Within r²SCAN+U (on a learned potential's structures, which DFT didn't relax again where its forces were small, with any size correction from that potential's own relaxations), VIn3O6 [Ia-3, #206] (ion: H, by: interstitial, directions: 3) is found to have a 3D percolation barrier for interstitial H migration of 0.684 eV.

Within DD-r²SCANH with spin-orbit coupling, Ni7HgC32O32 [R3, #146] is found to have a calculated bandgap of 6.03 eV.

Fe7Ge [I4/mmm, #139] was studied in r2SCAN, where its E_form equals 0.01 eV atom⁻¹.

The (0001) surface of Tc3Fe2Si3 [P63/mcm] was studied in r2SCAN, where its electron work function equals 4.30 eV.

Within r²SCAN+U, aluminum titanate (Al2TiO5) [Cmc2_1, #36] is found to have a total magnetic moment per atom of 0.00 μB per atom.

Within r2SCAN, the BiZr (0 1 0) surface [Cmcm, #63] (remark: on (010), with the saddle 0.61 eV below the gas) is found to have a r²SCAN barrier height E_b for dissociative chemisorption of gaseous NH3 of 0.00 eV.

Within r2SCAN, IrCaB [Pnma, #62] is found to have a bulk modulus of 75 GPa.

Ru2Ba3O9 [R-3m, #166] was studied in r²SCAN+U, where its shear modulus G equals 49 GPa and its elastic modulus equals 127 GPa.

Dy5GeSe4 [I4/m, #87] was studied in r²SCAN+rVV10, where its volume per atom equals 23.7 Å3/atom.

Ni2MgLaGe2 [P-3m1, #164] was studied in r2SCAN, where its total magnetic moment per atom equals 0.00 μB per atom.

Within r²SCAN+rVV10, the Cd4HgS5 (11-23) surface [R3m, #160] is found to have a surface energy of 0.61 J/m².

Within r²SCAN+rVV10, the In32PtHg7Se24 (0 0 1) surface [P1, #1] is found to have a surface energy of 0.43 J/m².

Within an estimate of Ce³⁺'s light (r²SCAN+U ΔSCF and a learned potential's force constants, scaled to measurement), BaCa(CO3)2 [P321] is found to have an estimated Ce³⁺ 5d–4f photoluminescence (PL) energy of 3.27 eV.

Within r²SCAN+rVV10, IrB26N27 [Cm, #8] is found to have an E_form of -1.27 eV atom⁻¹.

Within r²SCAN+rVV10, with faces that a learned potential relaxed and DFT didn't, CdAg2GeTe3Se [Cm, #8] is found to have a nanoparticle formation energy ΔE_f at a size of 5 nm, using slab models relaxed only with a machine-learned interatomic potential of -0.102 eV atom⁻¹.

The O vacancy in SnRb4O3 [Pbca, #61] was studied in r²SCAN+rVV10, against HSE06's band edges, where its deepest defect transition level, from the nearer of the VBM and CBM equals 1.38 eV and its O vacancy donor level below the CBM equals 1.60 eV.

WHg7Ag8Sb8Se16 [P1, #1] was studied in r²SCAN+rVV10, where its density ρ equals 7.17 g/cc, its ΔE vs. competing phases equals 180 meV per atom, its cohesive energy equals 2.65 eV atom⁻¹ and its density of states at the Fermi level equals 0.18 per eV per atom.

Within r2SCAN, Al12Ta36BC11 [P2/m, #10] (no spin) is found to have a density ρ of 13.04 g/cc, a cohesive energy of 7.50 eV atom⁻¹ and a density of states at the Fermi level of 0.362 per eV per atom.

Pd at an interstitial site in TeSe [P1, #1] was studied in r²SCAN+rVV10, against HSE06's band edges, where its donor ionization energy ΔE_D from the conduction band edge equals 0.76 eV and its deepest defect transition level, from the nearer of the VBM and CBM equals 0.26 eV.

Within r2SCAN, Ti5Nb2Mo5 [C2/m] is found to have a current spin polarization P (majority minus minority) of 0.00 %, a minimum plasma frequency over all directions of 2.90 eV, a largest principal value of the plasma frequency tensor of 4.24 eV, a ρλ figure of merit of 11.7 10⁻¹⁶ Ω m², a product of bulk resistivity and mean free path along the most favourable axis of 9.9 10⁻¹⁶ Ω m² and a ρλ along the worst axis of 17.3 10⁻¹⁶ Ω m².

Within HSE06, ScRbO2 [P6_3/mmc, #194] is found to have a calculated minimum vertical gap between the valence and conduction bands of 5.55 eV, a calculated E_gap with SO coupling of 5.08 eV, a density ρ of 4.61 g/cc and a ΔE vs. competing phases of 15 meV per atom.

Within r2SCAN, InY4Te3 [Cmmm, #65] is found to have a shear modulus G of 31 GPa and an elastic modulus of 80 GPa.

ZnIrTi6 [Pm-3, #200] was studied in r2SCAN, where its shear modulus G equals 49 GPa and its elastic modulus equals 133 GPa.

Mn2TaB4 [Immm, #71] was studied in r2SCAN, where its shear modulus G equals 217 GPa and its elastic modulus equals 511 GPa.

Within r2SCAN, the (0 0 1) face of zinc arsenate (Zn3(AsO4)2) [P2_1/c, #14] is found to have a surface energy of 0.63 J/m².

the Ti5Si3B (10-12) surface [P6_3/mcm, #193] was studied in r2SCAN, where its surface energy equals 2.27 J/m².

Within r2SCAN, the Ba4SbCl5 (0 1 0) surface [Pmn2_1, #31] is found to have a valence band maximum below the vacuum level of 3.13 eV.

Within r2SCAN, the (111) surface of HfNb2Mo [Fm-3m] is found to have an electron work function of 3.54 eV.

scheelite strontium tungstate [I4_1/a, #88] was studied in r²SCAN+rVV10, where its bulk modulus equals 78 GPa. Measurements on SrWO4 (I41/a) find a bulk modulus of 64 GPa.

the AuPd5Te (1 1 3) surface [P4/mmm, #123] was studied in r2SCAN, where its electron work function equals 4.93 eV.

InLuO3 [P6_3cm, #185] was studied in r²SCANh, where its E_form equals -2.84 eV atom⁻¹.

WTaAgO6 [R3, #146] was studied in r²SCAN with spin-orbit coupling, where its r²SCAN single-axis weight of the spin polarisation at the bottom of the conduction band equals 100 %, its overall single-axis fraction of the CBM spin texture (r2SCAN) equals 100 % and its valley splitting at the valence band maximum (r2SCAN) equals 29 meV.